Simulation summary

Experimentally, unstrained GaSe (P63/mmc) has a volume of 24.24 Å³/atom (diffraction). rVV10 predicts that beta-GaSe ((10-10)-plane biaxial strain: +2%) has a mean atomic volume of 26.6 A^3/atom.

r2SCAN predicts that Tl3TeBr (space group C2/m, no. 12) has a mean atomic volume of 37.0 A^3/atom.

LDA gives AlGa2InSb4 (space group Amm2, no. 38) a mean atomic volume of 29.7 A^3/atom.

N12 predicts that Al3Ga2IrSc3 (space group P-62m, no. 189) has a mean atomic volume of 17.1 A^3/atom.